{"compound": "Sb₄S₃Se₂Te", "space_group": "P3m1", "system": "+1.5% uniaxial strain along [1-100], other dimensions held", "method": "HSE06+D3", "computed band gap [eV]": 0.7}
{"compound": "Li₈ZrSnO₈", "space_group": "Amm2", "method": "HSE06", "computed band gap [eV]": 5.0}
{"compound": "CS₂", "space_group": "P4₂/mnm", "method": "HSE06+D3", "computed band gap [eV]": 4.1}
{"compound": "Fe₃PtPd₂Ni₂", "space_group": "Amm2", "system": "-0.5% biaxial strain in the (010) plane", "method": "PBEsol+DMFT", "computed band gap [eV]": 0.0}
{"compound": "TaPt₂Al₃", "space_group": "P4/mmm", "system": "on the lattice of TaCo2Al3", "method": "PBEsol", "computed band gap [eV]": 0.0}
{"compound": "Cu₂CdSiSe₂Te₂", "space_group": "C2", "system": "-2% uniaxial strain along [001]", "method": "HSE06", "computed band gap [eV]": 1.4}
{"compound": "Ta₃Nb₂CrC₆", "space_group": "P3m1", "method": "rSCAN", "computed band gap [eV]": 0.0}
{"compound": "CaIr5", "space_group": "P6/mmm", "system": "on the lattice of CaCo5", "method": "BEEF-vdW", "computed band gap [eV]": 0.0}
{"compound": "CaTe", "space_group": "Pm-3m", "system": "at 1 GPa", "method": "PBEsol", "computed band gap [eV]": 0.0, "experiment": "CaTe (Fm-3m) at ambient pressure: optical gap = 4.1 eV"}
{"compound": "Pd₈Li", "space_group": "I4/mmm", "method": "HSE03", "computed band gap [eV]": 0.0}
{"compound": "LiCaCl₃", "space_group": "Cmc2₁", "method": "DD-PBE0", "computed band gap [eV]": 8.2}
{"compound": "Ti₂Co₄NiIr", "space_group": "P4/mmm", "system": "on the lattice of Ti2Co4IrPt", "method": "r2SCAN-L", "computed band gap [eV]": 0.0}
{"compound": "BiSb₃S₃", "space_group": "R3̄m", "system": "+2% biaxial strain in the (0001) plane, other dimensions held", "method": "HSE06+D3(BJ)", "computed band gap [eV]": 0.0}
{"compound": "CrTi₂HfC₂N₂", "space_group": "Cm", "system": "Cm order with 29% unlike pairs", "method": "PBEsol+DMFT", "computed band gap [eV]": 0.0}
{"compound": "orthorhombic SiSe2", "space_group": "Ibam", "system": "-3% biaxial strain in the (001) plane", "method": "rev-vdW-DF2", "computed band gap [eV]": 1.2, "experiment": "unstrained SiSe2 (phase not stated): band gap = 2.4 eV"}
{"compound": "HfZr2VN4", "space_group": "C2", "system": "spins ferromagnetic", "method": "r2SCAN+rVV10", "computed band gap [eV]": 0.0}